First-principles data

Compound & Space group & Case & Method & Remark & Longitudinal speed of sound in a polycrystal [km/s] & Transverse speed of sound in a polycrystal [km/s] & Elastic Debye temperature [K] & experiment \\
\hline
TlMoO4 & Cmmm & - & DFT (PBEsol) & - & 5.094 & 2.548 & 362.4 & - \\
Ni7PtMnFe3 & Pmmm & - & DFT (PBEsol) & - & 5.834 & 3.158 & 468.4 & - \\
Mo4AlTi3Nb8 & Pm-3m & - & MACE-MPA-0 (machine-learned potential) & - & 4.952 & 1.848 & 243.2 & - \\
PtIr & R-3m & - & DFT (PBEsol) & - & 4.918 & 2.577 & 351.6 & - \\
Ni7Co & Fm-3m & - & SevenNet-0 (machine-learned potential) & - & 6.081 & 2.974 & 449.3 & - \\
Ir3V & Pm-3m & at 2 GPa & PET-OMAD-S (machine-learned potential) & - & 5.673 & 3.365 & 465.1 & - \\
CrAu3 & Pm-3m & - & PET-OMat-S (machine-learned potential) & - & 3.099 & 1.204 & 156.9 & - \\
pyrochlore calcium pyrotantalate & - & - & MACE-MPA-0 (machine-learned potential) & - & 6.567 & 3.880 & 539.2 & - \\
InCo2Fe2 & R-3m & - & r2SCAN meta-GGA & - & 5.338 & 2.885 & 406.7 & - \\
Cu2MgSiSSe3 & P1 & P1 order with 50% unlike pairs & DFT (PBEsol) & - & 4.804 & 2.360 & 287.4 & - \\
SnFe2Zr & Fm-3m & on the lattice of ZrRu2Sn & PET-OMat-S (machine-learned potential) & - & 4.755 & 2.793 & 358.9 & - \\
ordered Sr0.5Ca1.5IrAgN & Pmma & - & DFT (PBEsol) & - & 4.502 & 2.505 & 308.7 & - \\
Li5La & F-43m & - & HSE06 hybrid DFT & - & 3.761 & 2.045 & 237.8 & - \\
Rh3IrMo12 & Fm-3 & - & SevenNet-0 (machine-learned potential) & - & 5.791 & 2.544 & 342.8 & - \\
A15 Ta3Au & Pm-3n & - & PET-MAD-S 1.6 (machine-learned potential) & - & 3.785 & 1.836 & 235.8 & - \\
palladium monotelluride & F-43m & - & DFT (PBEsol) & - & 3.353 & 0.470 & 53.86 & PdTe (NiAs-type hexagonal, P63/mmc): Debye temperature = 213 K (single crystal, calorimetric, low-temperature specific heat) \\
ZrRuFeSn & F-43m & - & SevenNet-0 (machine-learned potential) & - & 4.339 & 1.323 & 177.0 & - \\
Mn2MgSSe2 & Imm2 & on the lattice of MgZn2SSe2 & DFT (PBEsol) & - & 4.356 & 1.575 & 188.9 & - \\
PtCo3Mn4 & P4/mmm & - & r2SCAN meta-GGA & - & 5.789 & 3.224 & 462.0 & - \\
TaRu4Au & F-43m & on the lattice of TaFe4Au & MACE-MPA-0 (machine-learned potential) & - & 7.100 & 2.967 & 421.5 & - \\
PbCoMgLi & F-43m & - & MACE-MPA-0 (machine-learned potential) & - & 3.705 & 2.120 & 274.6 & - \\
ZnFeMnV & F-43m & - & MACE-MPA-0 (machine-learned potential) & - & 5.418 & 2.800 & 403.3 & - \\
Fr2KInCl6 & Fm-3m & - & PET-MAD-S 1.6 (machine-learned potential) & - & 2.895 & 1.527 & 158.7 & - \\
IrTi3 & P4/mmm & - & r2SCAN meta-GGA & - & 5.473 & 2.800 & 375.1 & IrTi3 (Pm-3n): Debye temperature = 239 K (polycrystal, calorimetric, T³ term of the low-temperature heat capacity) \\
MoKCs2Br6 & Fm-3m & - & HSE06 hybrid DFT & - & 2.461 & 1.272 & 126.1 & - \\
Y2TeS & R-3m & - & HSE06 hybrid DFT & - & 4.799 & 2.618 & 298.3 & - \\
Ir2Si & Fm-3m & - & MACE-MPA-0 (machine-learned potential) & - & 4.816 & 2.487 & 335.6 & - \\
NbTa4CrGe6 & P2/m & - & r2SCAN meta-GGA & - & 4.667 & 2.437 & 311.1 & - \\
AuFe4Ta & F-43m & - & HSE06 hybrid DFT & doubtful & 4.692 & 2.452 & 339.0 & - \\
PbCo4U & F-43m & - & PET-OMat-S (machine-learned potential) & - & 3.849 & 1.729 & 238.6 & - \\
TiMnLaGe2 & I-4m2 & - & r2SCAN meta-GGA & doubtful & 4.898 & 2.820 & 342.6 & - \\
IrCr3N & Pm-3m & - & PET-OMat-S (machine-learned potential) & - & 6.102 & 3.481 & 516.2 & - \\